{"formula": "ScPS4", "sg": "P4/nbm, No. 125", "xc": "G0W0 from r2SCAN", "lowest direct QP gap from one-shot GW starting from r2SCAN [eV]": 2.61, "smallest vertical gap minus band gap by single-shot GW on r2SCAN orbitals [eV]": 0.15}
{"formula": "KN3", "sg": "C2/m, No. 12", "case": "start: r²SCAN", "xc": "G0W0 from r2SCAN", "lowest direct QP gap from one-shot GW starting from r2SCAN [eV]": 7.73, "smallest vertical gap minus band gap by single-shot GW on r2SCAN orbitals [eV]": 0.00}
{"formula": "Li3MgTaO5", "sg": "Cm, No. 8", "xc": "G0W0 from r2SCAN", "lowest direct QP gap from one-shot GW starting from r2SCAN [eV]": 6.55, "smallest vertical gap minus band gap by single-shot GW on r2SCAN orbitals [eV]": 0.21}
{"formula": "P4O6S4", "sg": "I-4c2, No. 120", "case": "start: r²SCAN", "xc": "G0W0 from r2SCAN", "lowest direct QP gap from one-shot GW starting from r2SCAN [eV]": 6.88, "smallest vertical gap minus band gap by single-shot GW on r2SCAN orbitals [eV]": 0.00}
{"formula": "CaBeZnAs2", "sg": "P3m1, No. 156", "xc": "G0W0 from r2SCAN", "lowest direct QP gap from one-shot GW starting from r2SCAN [eV]": 2.13, "smallest vertical gap minus band gap by single-shot GW on r2SCAN orbitals [eV]": 0.48}
{"formula": "Sb3AsO6", "sg": "P-1, No. 2", "case": "start: r²SCAN", "xc": "G0W0 from r2SCAN", "lowest direct QP gap from one-shot GW starting from r2SCAN [eV]": 4.03, "smallest vertical gap minus band gap by single-shot GW on r2SCAN orbitals [eV]": 0.00}
{"formula": "rock-salt YN", "sg": "Fm-3m", "xc": "G0W0 from r2SCAN", "lowest direct QP gap from one-shot GW starting from r2SCAN [eV]": 1.57, "smallest vertical gap minus band gap by single-shot GW on r2SCAN orbitals [eV]": 0.45, "expt.": "smallest direct gap = 1.45 eV (powder, optical absorption edge)"}
{"formula": "SrTeS2", "sg": "P-42_1m, No. 113", "case": "start: r²SCAN", "xc": "G0W0 from r2SCAN", "lowest direct QP gap from one-shot GW starting from r2SCAN [eV]": 2.34, "smallest vertical gap minus band gap by single-shot GW on r2SCAN orbitals [eV]": 0.09}
{"formula": "2H beta-GaSe", "xc": "G0W0 from r2SCAN", "lowest direct QP gap from one-shot GW starting from r2SCAN [eV]": 2.22, "smallest vertical gap minus band gap by single-shot GW on r2SCAN orbitals [eV]": 0.00, "expt.": "smallest direct gap = 1.97 eV (powder, diffuse reflectance)"}
{"formula": "LiCaP", "sg": "Pnma, No. 62", "case": "start: r²SCAN", "xc": "G0W0 from r2SCAN", "lowest direct QP gap from one-shot GW starting from r2SCAN [eV]": 2.53, "smallest vertical gap minus band gap by single-shot GW on r2SCAN orbitals [eV]": 0.00}
{"formula": "CaB4O7", "sg": "R-3, No. 148", "case": "start: r²SCAN", "xc": "G0W0 from r2SCAN", "lowest direct QP gap from one-shot GW starting from r2SCAN [eV]": 8.46, "smallest vertical gap minus band gap by single-shot GW on r2SCAN orbitals [eV]": 0.00}
{"formula": "HgGaBSe4", "sg": "I-4, No. 82", "xc": "G0W0 from r2SCAN", "lowest direct QP gap from one-shot GW starting from r2SCAN [eV]": 2.36, "smallest vertical gap minus band gap by single-shot GW on r2SCAN orbitals [eV]": 0.00}
{"formula": "HgCdSiTe4", "sg": "I-4, No. 82", "xc": "G0W0 from r2SCAN", "lowest direct QP gap from one-shot GW starting from r2SCAN [eV]": 2.14, "smallest vertical gap minus band gap by single-shot GW on r2SCAN orbitals [eV]": 0.00}
{"formula": "BaS3", "sg": "P-42_1m, No. 113", "case": "start: r²SCAN", "xc": "G0W0 from r2SCAN", "lowest direct QP gap from one-shot GW starting from r2SCAN [eV]": 3.02, "smallest vertical gap minus band gap by single-shot GW on r2SCAN orbitals [eV]": 0.00, "expt.": "BaS3 (P-421m): optical gap = 2.6 eV (give or take 0.1, at room temperature, from a Tauc plot of transmittance, on a polycrystalline film)"}